DFT results

crystal & symmetry & functional & result & observed \\
\hline
Al24 Ca16 Cr3 O64 Te1 & I-4 & r2SCAN & net magnetization 0.00 μB per atom & - \\
Ga6 Y1 & P4/nbm & r²SCAN+rVV10 & net magnetization 0.00 μB per atom & - \\
Se1 Sn1 & Pnma & HSE06+D3 & V/N 25.2 Å3/atom & Se1 Sn1 (Fm-3m): volume = 27.27 Å³/atom (diffraction) \\
(11-24) Au1 Ba1 Ga1 surface & P6$_3$/mmc & LDA & surface formation energy 0.70 J/m^2 & - \\
Cd3 Cs2 Te4 & Ibam & r²SCAN+rVV10 & equilibrium crystal shape (ECS) elongation 1.23; equilibrium morphology flatness 1.15; ⟨γ⟩_Wulff 0.32 J/m^2; 5 nm particle formation energy -0.772 eV atom⁻¹; sphericity of the equilibrium crystal shape 0.92 & - \\
(111) Gd3 In1 O1 surface & Pm-3m & r²SCAN+rVV10 & surface formation energy 1.26 J/m^2 & - \\
orthorhombic NiGe & Pnma & PBEsol & average energy of a set of vacancies 1.33 eV & - \\
Cr7 O48 Sb8 Sr16 Zn1 & I4/m & r²SCAN+U & calculated band gap E$_g$ 0.00 eV & - \\